Calculations on wurtzite AlN co-doped with Mg (25% of cation sites) and Ta (12.5% of cation sites) ((0001) film, biaxial strain ε = +1%, one quasi-random cation arrangement in an Al30Mg12Ta6N48 cell) with r²SCAN (remark: not checked against measurements) yield a lattice constant a of 3.254 Å and a lattice constant c of 5.014 Å.

Calculations on hcp magnesium (P6_3/mmc) with PBEsol yield a lattice constant a of 3.1754 Å and a lattice constant c of 5.1572 Å. Experimentally, it has a = 3.209, c = 5.21 Å (298 K).

Calculations on GaN, layered hexagonal, buckling suppressed by constraint, cation-site dopants Zn (12.5%) and Hf (12.5%) (fully relaxed, single Ga36Zn6Hf6N48 SQS) with r²SCAN (remark: not checked against measurements) yield a lattice constant a of 3.366 Å and a lattice constant c of 4.743 Å.

Calculations on wurtzite GaN co-doped with Zn (16.7% of cation sites) and Zr (16.7% of cation sites) (fully relaxed, single Ga32Zn8Zr8N48 SQS) with r²SCAN (remark: not checked against measurements) yield a lattice constant a of 3.274 Å and a lattice constant c of 5.228 Å.

With r²SCAN+rVV10, we obtain for wurtzite Al0.67Sc0.33N with Y on 8.33% of the cation sites ((0001) film at 0% biaxial strain, one quasi-random Al28Sc16Y4N48 cell) (remark: not checked against measurements) a lattice constant a of 3.327 Å and a lattice constant c of 5.022 Å.

Calculations on GaN in the flat-layer P6_3/mmc-type hexagonal structure (planarity imposed), 8.33% of cation sites occupied by La (lattice-matched in plane to wurtzite (0001), biaxially strained by -2%, one SQS supercell (Ga44La4N48)) with PBEsol (remark: not checked against measurements) yield a lattice constant a of 3.188 Å and a lattice constant c of 5.841 Å.

With r²SCAN, we obtain for orthorhombic HfGa (Pbcm) (with a the longest axis and c the shortest) a lattice constant a of 9.151 Å, a lattice constant b of 8.500 Å and a lattice constant c of 5.640 Å. When it is measured, a = 9.161, b = 8.51, c = 5.638 Å (polycrystal, powder X-ray diffraction, on the paper's own axes).

Calculations on CaCu5-type LaCu5 (P6/mmm) with r²SCAN yield a lattice constant a of 5.154 Å and a lattice constant c of 4.053 Å. In experiments on it, a = 5.186, c = 4.11 Å (D2d).

With LDA, we obtain for wurtzite Al0.75Sc0.25N doped with 16.7% La on the cation sites ((0001) film, biaxial strain ε = -3%, one quasi-random cation arrangement in an Al28Sc12La8N48 cell) (remark: not checked against measurements) a lattice constant a of 3.240 Å and a lattice constant c of 5.303 Å.

Calculations on layered hexagonal (held flat) GaN with Mg on 8.33% of the cation sites and Zr on 8.33% of the cation sites (stress-free, one quasi-random Ga40Mg4Zr4N48 cell) with r²SCAN+rVV10 (remark: not checked against measurements) yield a lattice constant a of 3.363 Å and a lattice constant c of 4.662 Å.

With r²SCAN+rVV10, we obtain for zinc blende Al0.75Sc0.25N with Mg on 2.08% of the cation sites and O on 2.08% of the anion sites (stress-free, one quasi-random Al35Sc12MgN47O cell) (remark: not checked against measurements) a lattice constant a of 4.494 Å.

Calculations on HfGe2 (Cmcm) (axes c < a < b) with r²SCAN yield a lattice constant a of 3.787 Å, a lattice constant b of 15.036 Å and a lattice constant c of 3.749 Å. In experiments on it, a = 3.793 Å (polycrystal, powder X-ray diffraction, on the paper's own axes).